With r2SCAN, we obtain for ZnInGaTe4 [C2] (biaxially strained by +3% in the (001) plane) a reciprocal of the direction-averaged inverse hole effective mass of 0.252 m_e, an E(ε) − E(0) of 11.84 meV per atom and a direction-averaged in-plane stress σ_ip (positive for tension) of 1.918 GPa.
Calculations on ordered AlAs0.5Sb0.5 [P3m1] with r2SCAN+D3(BJ) yield a reciprocal of the direction-averaged inverse hole effective mass of 0.287 m_e.
With SCAN, we obtain for delafossite CuAlO2 [R-3m] (remark: doubtful) a reciprocal of the direction-averaged inverse hole effective mass of 2.239 m_e. As measured, it has a hole mass of 0.6 m_e (delafossite 3R, single crystal, in the basal plane, 300 K, ARPES).
Calculations on YSc3GaN5 [I4mm] (in the YSc3InN5 lattice) with PBEsol (remark: doubtful: the gap is so narrow that the bands may be inverted) yield a reciprocal of the direction-averaged inverse hole effective mass of 0.387 m_e.